First-principles data

When SeTe2 in P1, No. 1 (+1% biaxial strain in the (001) plane) is calculated with optB88-vdW, the calculated direct band gap is 0.705 eV. When ScInN2 in Pmmm is calculated with r2SCANh, the calculated direct band gap is 2.400 eV. When RbKAgRhH6 in P3m1 is calculated with HISS+SOC, the calculated direct band gap is 3.669 eV. We ran LDA on Li3S4Sb in P-43m, No. 215 (+1% biaxial strain in the (001) plane) and found that its calculated direct band gap is 1.194 eV. When ClF3H2Na2 in Pm, No. 6 (+1.5% biaxial strain in the (001) plane) is calculated with HSE06, the calculated direct band gap is 6.245 eV, the E_strain is 0.771 meV atom⁻¹ and the average in-plane stress (tensile positive) is 0.530 GPa. We ran PBEsol on AlInN4Sc2 in Pm, No. 6 and found that its calculated direct band gap is 2.108 eV. When P2Se5 in Fdd2, No. 43 (on the lattice of As2Se5) is calculated with r2SCAN50, the calculated direct band gap is 5.423 eV. We ran r2SCAN0 on Cd2MgO5Zn2 in R3m, No. 160 and found that its calculated direct band gap is 2.720 eV. We ran HSE06 on BaBrClH in Pm, No. 6 and found that its calculated direct band gap is 6.340 eV. As measured, unstrained TeZn (F-43m) has a band gap of 2.26 eV. When TeZn in F-43m, No. 216 (+3% shear strain between [110] and [001]) is calculated with evGW0@r2SCAN, the calculated direct band gap is 2.438 eV. When FeP4 (monoclinic, P21/c) is measured, the band gap is 0.32 eV (300 K, thermal gap, twice the resistivity activation energy, resistivity vs temperature). When high-pressure orthorhombic FeP4 is calculated with LAK, the calculated direct band gap is 1.640 eV. When AgK2Sb in Cmcm, No. 63 (-2.25% uniaxial strain along [100], other dimensions held) is calculated with B3PW91, the calculated direct band gap is 2.373 eV, the E_strain is 2.222 meV atom⁻¹ and the tension-positive uniaxial stress is -0.894 GPa. When KRhSe2 in R3m, No. 160 is calculated with rSCAN, the calculated direct band gap is 1.179 eV. We ran LDA on BiF6K2Rb in R3, No. 146 (+1% biaxial strain in the (11-20) plane) and found that its calculated direct band gap is 4.844 eV. Measurements on CSi (cubic, F-43m) find a smallest direct gap of 6.0 eV (300 K). When 4H-CSi is calculated with GW (G₀W₀@HSE06), the calculated direct band gap is 4.773 eV. When SnGeO4 in Cmmm is calculated with GW (G₀W₀@HSE06), the calculated direct band gap is 3.673 eV. We ran SCAN on SSr3Te2 in I4/mmm, No. 139 and found that its calculated direct band gap is 2.332 eV. We ran HSE06 on ordered Al0.75Ga0.25O in P1, No. 1 (-1.2% uniaxial strain along [001]) and found that its calculated direct band gap is 3.743 eV. When Be2Cd3STe4 in Imm2, No. 44 is calculated with HSE06, the calculated direct band gap is 1.835 eV. When BaBe2Sb2 in I4/mmm, No. 139 is calculated with HSE06 (remark: doubtful), the calculated direct band gap is 0.468 eV. We ran HISS on F2NiO2 in P-1, No. 2 (+2.4% uniaxial strain along [010], other dimensions held) and found that its calculated direct band gap is 2.681 eV. When AgCaClSe in R-3m, No. 166 (+1.5% biaxial strain in the (0001) plane) is calculated with HSE06+D3, the calculated direct band gap is 2.625 eV, the E_strain is 2.468 meV atom⁻¹ and the average in-plane stress (tensile positive) is 1.063 GPa. We ran DD-r2SCANH on Ag2Cl6NaSc in R-3, No. 148 and found that its calculated direct band gap is 6.174 eV. When K4InI3Br2 in C2/m (+3% uniaxial strain along [010]) is calculated with r2SCAN+D4, the calculated direct band gap is 3.095 eV. When Zr2TaNbO8F2 in P2 (+2.25% biaxial strain in the (001) plane) is calculated with HSE06, the calculated direct band gap is 4.892 eV, the E_strain is 12.56 meV atom⁻¹ and the average in-plane stress (tensile positive) is 6.497 GPa. When CaMgTe2 in R-3m, No. 166 (-1.2% biaxial strain in the (0001) plane) is calculated with ωB97X, the calculated direct band gap is 7.566 eV. When Br2ClRb3 in Cmcm, No. 63 (on the lattice of Cs3Br2Cl) is calculated with r²SCAN, the calculated direct band gap is 4.587 eV. When GaIn3N7Sc3 in R3m, No. 160 (-1% biaxial strain in the (0001) plane) is calculated with HSE06, the calculated direct band gap is 1.994 eV. We ran HSE06 on GaGeO3 in P-31m (-1.2% uniaxial strain along [11-20]) and found that its calculated direct band gap is 4.125 eV. We ran HSE06+D3 on CH4 in C2/c, No. 15 (at 6 GPa) and found that its calculated direct band gap is 9.890 eV. We ran HSE06 on hafnon (HfO4Si) and found that its calculated direct band gap is 7.648 eV. We ran HSE06 on SrCoO6Br in P312 (-1% uniaxial strain along [0001]) and found that its calculated direct band gap is 3.136 eV.